Compound, Symmetry, System, Theory, Result, observed
C32H22Br2O2, #2, -, r2SCAN+D3(BJ), lattice constant a 7.858 Å; lattice constant b 9.160 Å; lattice constant c 9.328 Å; density 1.686 g/cm³; mean distance to the nearest neighbour 1.180 Å; shortest distance from O to its first shell of neighbours 1.207 Å, "a = 7.904, b = 9.186, c = 9.414 Å (153.1 K, X-ray diffraction, on the paper's own axes)"
Co2Ni3Al3, #38, -, PBEsol, lattice constant a 3.732 Å; lattice constant b 7.389 Å; lattice constant c 6.512 Å; density 6.934 g/cm³; mean distance to the nearest neighbour 2.417 Å; shortest distance from Ni to its first shell of neighbours 2.380 Å, -
MnCo2Zn3, #65, +1% equibiaxial strain in (001), PBEsol, lattice constant a 3.654 Å; lattice constant b 10.95 Å; lattice constant c 3.615 Å; density 8.472 g/cm³; mean distance to the nearest neighbour 2.549 Å; shortest distance from Co to its first shell of neighbours 2.549 Å, -
Y2Ni2CGe2, #12, at 12 gigapascals, r2SCAN, lattice constant a 10.45 Å; lattice constant b 3.849 Å; lattice constant c 6.613 Å; density 7.208 g/cm³; mean distance to the nearest neighbour 2.136 Å; shortest distance from Ge to its first shell of neighbours 2.289 Å, -
Hf3TaAl2C2, #156, -, r2SCAN, lattice constant a 3.202 Å; lattice constant c 14.27 Å; density 10.41 g/cm³; mean distance to the nearest neighbour 2.407 Å, -
orthorhombic iron tetraboride, -, -, r2SCAN, lattice constant a 4.515 Å; lattice constant b 5.254 Å; lattice constant c 3.001 Å; density 4.623 g/cm³; mean distance to the nearest neighbour 1.755 Å; shortest distance from Fe to its first shell of neighbours 1.988 Å, "a = 4.579, b = 5.298, c = 2.999 Å (orthorhombic Pnnm, single crystal X-ray diffraction, on the paper's own axes)"
AuAgBr5, C2/m, -1.6% biaxial strain in the (100) plane, r2SCAN+D3(BJ), lattice constant a 12.08 Å; lattice constant b 5.063 Å; lattice constant c 7.656 Å; density 5.355 g/cm³; mean distance to the nearest neighbour 2.468 Å; shortest distance from Au to its first shell of neighbours 2.438 Å, -
Ba2IrO4, #123, -, r2SCAN, lattice constant a 6.070 Å; lattice constant c 3.625 Å; density 6.600 g/cm³; mean distance to the nearest neighbour 2.175 Å, -
SrWO4, P2/c, +1.5% uniaxial strain along [001], PBEsol, lattice constant a 5.379 Å; lattice constant b 5.751 Å; lattice constant c 5.412 Å; density 6.687 g/cm³; mean distance to the nearest neighbour 1.948 Å; shortest distance from O to its first shell of neighbours 1.790 Å, "unstrained SrWO4 (scheelite, I41/a): density = 6.354 g/cm³"
LiCd2GaS4, #82, +4.5% equibiaxial strain in (001), HSE06, lattice constant a 5.897 Å; lattice constant c 10.67 Å; density 3.846 g/cm³; mean distance to the nearest neighbour 2.393 Å; shortest distance from S to its first shell of neighbours 2.307 Å; longest distance from S to its first shell of neighbours 2.606 Å, -
ScCrO4, #141, initialized in the I41/amd phase, r2SCAN, lattice constant a 6.797 Å; lattice constant c 6.093 Å; density 3.798 g/cm³; mean distance to the nearest neighbour 1.775 Å; shortest distance from Cr to another atom 1.702 Å, -
ZnAuAg3, Cm, -, r2SCAN, lattice constant a 8.915 Å; lattice constant b 12.49 Å; lattice constant c 6.243 Å; density 11.65 g/cm³; mean distance to the nearest neighbour 2.752 Å; β of the conventional cell 133.9 °, -
WSi, P213, +4.5% uniaxial strain along [111], r2SCAN, lattice constant a 4.903 Å; density 11.97 g/cm³; mean distance to the nearest neighbour 2.451 Å; shortest distance from Si to its first shell of neighbours 2.429 Å; longest distance from Si to its first shell of neighbours 3.129 Å; mean transverse strain -1.073 %, -
epsilon-Cu3Sn, #59, -, r2SCAN, lattice constant a 4.287 Å; lattice constant b 5.485 Å; lattice constant c 4.786 Å; density 9.129 g/cm³; mean distance to the nearest neighbour 2.612 Å, "a = 4.32, b = 5.49, c = 4.74 Å (diffraction, on the paper's own axes), density = 8.9 g/cm³ (orthorhombic Cu3Ti type)"
Ba2Zn7Al, #115, -, r2SCAN, lattice constant a 4.443 Å; lattice constant c 11.20 Å; density 5.700 g/cm³; mean distance to the nearest neighbour 2.777 Å, -
Mg2Ni3O8, #12, -, HSE06, lattice constant a 9.916 Å; lattice constant b 5.566 Å; lattice constant c 4.730 Å; density 4.703 g/cm³; mean distance to the nearest neighbour 1.862 Å; β of the conventional cell 107.5 °, -
Li5HF4, R-3m, +4.5% biaxial strain in the (0001) plane, HSE06, lattice constant a 2.960 Å; lattice constant c 34.30 Å; density 2.137 g/cm³; mean distance to the nearest neighbour 2.054 Å; shortest distance from Li to its first shell of neighbours 2.050 Å; longest distance from Li to its first shell of neighbours 2.073 Å, -
HfSe3, Cmcm, -, HSE06+D3, lattice constant a 5.365 Å; lattice constant b 19.33 Å; lattice constant c 3.710 Å; density 7.172 g/cm³; mean distance to the nearest neighbour 2.520 Å; shortest distance from Hf to its first shell of neighbours 2.696 Å, -
Co5Pd3, #160, magnetic ordering: ferromagnetic, r2SCAN, lattice constant a 2.628 Å; lattice constant c 50.55 Å; density 10.12 g/cm³; mean distance to the nearest neighbour 2.536 Å, -
CaMgSb, #139, -, r2SCAN, lattice constant a 4.462 Å; lattice constant c 16.14 Å; density 3.849 g/cm³; mean distance to the nearest neighbour 3.124 Å; shortest distance from Sb to its first shell of neighbours 3.082 Å; longest distance from Sb to its first shell of neighbours 3.234 Å, -
V5Ge, #65, -, r2SCAN, lattice constant a 4.135 Å; lattice constant b 12.32 Å; lattice constant c 3.146 Å; density 6.784 g/cm³; mean distance to the nearest neighbour 2.560 Å; shortest distance from V to its first shell of neighbours 2.530 Å, -
Zr2WTi2C5, #160, uniaxially strained by +1% along [0001], r2SCAN, lattice constant a 3.169 Å; lattice constant c 39.28 Å; density 7.615 g/cm³; mean distance to the nearest neighbour 2.232 Å; shortest distance from W to its first shell of neighbours 2.201 Å; longest distance from W to its first shell of neighbours 2.204 Å, -
Tl2O, R-3m, -, r2SCAN+D3(BJ), lattice constant a 3.521 Å; lattice constant c 38.36 Å; density 10.27 g/cm³; mean distance to the nearest neighbour 2.532 Å, "a = 3.516, c = 37.84 Å (diffraction), density = 10.36 g/cm³ (rhombohedral)"
Cr8Ru, #139, -1.5% equibiaxial strain in (001), r2SCAN, lattice constant a 8.421 Å; lattice constant c 2.873 Å; density 8.428 g/cm³; mean distance to the nearest neighbour 2.398 Å; shortest distance from Ru to its first shell of neighbours 2.509 Å; longest distance from Ru to its first shell of neighbours 2.873 Å, -